Calculations on LiAg3 in I4/mmm with PET-OMAD-S (machine-learned potential) yield an E_form of -0.13 eV per atom.

With DFT (PBEsol), we obtain for ordered Si0.5Ge0.375Sn0.125 in Pm an a-axis lattice constant of 6.587 Å, a b of 3.982 Å, a unit cell dimension c of 6.913 Å, a D_calc of 4.112 g cm⁻³, a mean nearest-neighbour distance of 2.408 Å and a conventional unit cell angle β of 90.08 °.

With DFT (PBE), we obtain for yttrium(III) oxide in R-3c (remark: doubtful: it includes the strain energy of another functional's geometry) an E_form of -3.52 eV per atom. In the lab, Y2O3 (Ia-3) shows a formation enthalpy of -1900 kJ/mol, or -3.9 eV/atom (298 K).

Calculations on B substituting for C in Ti3AlC2 in P63/mmc (8.33% B) with DFT (PBE) yield an a-axis lattice constant of 3.088 Å, a unit cell dimension c of 18.72 Å, an average of the 6 shortest interatomic distances from the doping site of 2.187 Å and a relative change in volume per atom of 0.852 %.

Calculations on Li9PN2 in R-3m with DFT (PBEsol) yield a bulk elastic modulus of 42 GPa.

Calculations on Hf3ZrN4 in Imm2 with PET-OMat-S (machine-learned potential) yield a bulk elastic modulus of 238 GPa.

Calculations on a two-dimensional crystal of Hf3SeS5 in P31m (thickness 1 layer) with HSE06 hybrid DFT yield a calculated energy band gap of 1.88 eV. Experiment gives bulk Hf3SeS5 (alloy, P-3m1) a band gap of 1.73 eV (300 K, optical absorption edge).

With AM05, we obtain for Pb substituting for Li (3-fold site) in Li2HfWO6 in R3 (1 in 8) (remark: doubtful: it includes the strain energy of another functional's geometry) an energy of substitution of 3.97 eV.